crystal; symmetry; case; lab value; functional; remark; cell volume per atom [Å³ per atom]
CoNi3Si8 (cobalt nickel silicide); C2/m, monoclinic; -; -; PBE; -; 13.2
IrCoNiSi6 (iridium cobalt nickel silicide); I4mm, tetragonal; at 12 GPa; -; PBE; -; 13.0
Al2NP; P-6m2; -; -; rev-vdW-DF2; -; 20.3
NaLiLu2O4 (sodium lithium lutetium oxide); I-4m2, tetragonal; -; -; MACE-MPA-0 (machine-learned potential); -; 12.5
tungsten trioxide; P-42_1m, tetragonal; -; WO3 (P21/c): volume 13.24 Å³/atom (diffraction); PET-MAD-S 1.6 (machine-learned potential); -; 13.9
TaVS5 (tantalum vanadium sulfide); Pmm2, orthorhombic; at 3 GPa; -; SevenNet-l3i5 (machine-learned potential); doubtful; 19.8
Mg-Zn-Sn compound Mg2ZnSn2; P2/c, monoclinic; -; -; r2SCAN; -; 23.8
vanadium dioxide; Pnma, orthorhombic; -; VO2 (P21/c): volume 9.84 Å³/atom (diffraction); MACE-MPA-0 (machine-learned potential); doubtful: it relaxed to a cell whose proportions differ from the given one's by over 8%; 16.6
Zr2TaNbN4 (zirconium tantalum niobium nitride); Pmm2, orthorhombic; -1% biaxial strain in the (001) plane; -; PBEsol; -; 10.9
ordered Ti0.75Hf0.25Si; Pmmm, orthorhombic; -; -; PET-OMAD-S (machine-learned potential); -; 14.9
CoSb2O4; P42/mbc; -; -; PBE; -; 15.7
In2AuSb3 (indium gold antimonide); P-3m1, trigonal; -; -; MACE-MPA-0 (machine-learned potential); -; 27.5
ordered CdS0.5Se0.5; P-4m2, tetragonal; -; -; vdW-DF2; -; 29.4
CsCl-type LaHg; Pm-3m, cubic; -; volume 28.85 Å³/atom (diffraction); PBEsol; -; 28.4
Ge2Bi2Te5; Cm; +2.25% uniaxial strain along [100]; -; PBEsol; -; 31.5
Nb2RhCoAl4; R-3m; at 12 GPa; -; PBE; -; 14.0